Calculated properties

orthorhombic TiS₅ [Cmcm]
functional: r2SCAN+D4
exfoliation energy (E_exf): 15.7 meV/Å^2
exfoliation energy without dispersion correction: 4.38 meV/Å^2

rhombohedral LaGaO₃
functional: HSE06 hybrid DFT
calculated bandgap energy: 5.52 eV
lab value: LaGaO3 (Pnma): band gap 4.4 eV

ScTi2N3 [P-3m1]
functional: r2SCAN meta-GGA
average surface energy of the equilibrium crystal shape: 1.46 J/m²
Wulff area ratio A_{hkl}/A_total for the dominant form: 100 %
flatness of the equilibrium crystal habit: 1.001
equilibrium crystal shape (ECS) elongation: 1
Wulff shape sphericity Ψ: 0.81
energy of formation for a particle 5 nanometres in size: -1.889 eV/atom

(1 0 3) tetragonal BaAgInSn₂ surface [I-4m2]
functional: r2SCAN meta-GGA
r²SCAN adsorption energy E_ads of molecularly adsorbed CH₄: -0.15 eV

Hf2AlGe3 [Amm2], dilute Sb solute
functional: r2SCAN meta-GGA
Sb solution enthalpy: 0.00 eV
solution energy of Sb at the solubility limit: 0.36 eV
ΔV_rel(Sb): 7.1 Å^3
ΔH_sol(saturation) − ΔH_sol(elemental reference): 0.36 eV

2H-AgAlO₂, start: HSE06
functional: G0W0@HSE06
lowest direct QP gap from one-shot GW starting from HSE06: 4.44 eV
E_g^dir − E_g (HSE06+G0W0): 1.08 eV

GdYAl4 [F-43m], (100) surface
functional: r2SCAN meta-GGA
specific surface energy: 1.45 J/m²

MgInGaTe4 [I-4]
functional: r2SCAN meta-GGA
magnetic moment: 0.00 μB/atom

SrAl2O4 [P21]
functional: G0W0@r2SCAN
offset of the lowest direct bandgap above the fundamental bandgap in one-shot GW before excitonic corrections: 0.10 eV

Mg2Ga2Se5 [P-3m1]
functional: r2SCAN+rVV10
calculated bandgap energy: 0.94 eV

α-NaVO3 [C2/c], (31-1) surface
functional: r2SCAN+rVV10
specific surface energy: 0.60 J/m²

Pt3In2Bi [Cmcm], neutral In vacancy, In-rich
functional: r2SCAN+rVV10
defect formation enthalpy ΔH_f: 3.05 eV

orthorhombic CaGaAlSe₄ [Ama2]
functional: DD-r2SCANH with spin-orbit coupling
calculated bandgap energy: 3.71 eV

tetragonal KAg₂SbS₄ [I-42m]
functional: HSE06+D3
average volume per atom: 23.9 Å³/atom
lab value: volume 25.01 Å³/atom (diffraction)

(1 1 0) tetragonal MgTi₄Co₅ surface [P4/mmm]
functional: r2SCAN meta-GGA
work function: 4.25 eV

monoclinic CdAl₄As₄S [Cm]
functional: r2SCAN+rVV10
bulk modulus B: 74 GPa

trigonal NaZr₃Te₆ [P-31m]
functional: rev-vdW-DF2
formation energy per atom: -0.91 eV/atom

double perovskite Ba₂CaMoO₆
functional: the study of doping limits (r2SCAN, against HSE06's band edges)
upper limit of the Fermi level under n-type doping, measured down from the CBM: -0.85 eV

orthorhombic Na₂NiO₂ [Cmc2₁]
functional: r2SCAN+U
average volume per atom: 11.6 Å³/atom
lab value: volume 11.84 Å³/atom (diffraction)

tetragonal LiFeP [P4/nmm]
functional: r2SCAN meta-GGA
average volume per atom: 14.0 Å³/atom

orthorhombic TiMoN₂ [Pmmn], C in dilute solid solution
functional: r2SCAN meta-GGA
heat of solution of carbon on the nitrogen sublattice: 0.42 eV
N-site substitutional solution enthalpy of C at solute saturation: 0.86 eV
volume change per C atom substituting for N: 0.7 Å^3

Sc17TiB36 [R-3m]
functional: r2SCAN meta-GGA
shear modulus G: 207 GPa
Young's modulus: 462 GPa

(0 0 1) triclinic BaGa₂GeS₆ surface [P1]
functional: r2SCAN meta-GGA
remark: may be polar
specific surface energy: 0.55 J/m²

tetragonal Mn₃Co₄Si [I4/mmm]
functional: r2SCAN meta-GGA
average volume per atom: 11.2 Å³/atom

triclinic Co₁₃Au₂ [P-1]
functional: r2SCAN meta-GGA
bulk modulus B: 190 GPa

orthorhombic BaSi₂
functional: r2SCAN meta-GGA
magnetic moment: 0.00 μB/atom

hexagonal Y₁₀RhAl₃ [P6₃/mmc]
functional: r2SCAN meta-GGA
average volume per atom: 27.6 Å³/atom

HfTa3N6 [P21/m], (001) surface
functional: r2SCAN meta-GGA
r²SCAN adsorption energy E_ads of molecularly adsorbed H₂O: -1.33 eV

Ag2Cr2O7 [P-1]
functional: r2SCAN meta-GGA
shear modulus G: 14 GPa
Young's modulus: 39 GPa

tetragonal Ti₂GeO₆ [P4₂/mnm], ion: Cu, by: interstitial, directions: 1
functional: a learned potential (on structures that it relaxed and DFT didn't)
E_m (Cu_i, lowest-barrier path, MLIP): 0.895 eV

cubic Fe₁₅Ir [Pm-3m]
functional: r2SCAN meta-GGA
mass density: 8.94 g cm⁻³
energy relative to competing phases: 0 meV atom⁻¹
E_coh: 4.87 eV/atom
electronic density of states at the Fermi level N(E_F): 0.73 per eV per atom

(1 0 0) tetragonal Ta₂MoBe₂ surface [P4/mbm]
functional: r2SCAN meta-GGA
specific surface energy: 3.34 J/m²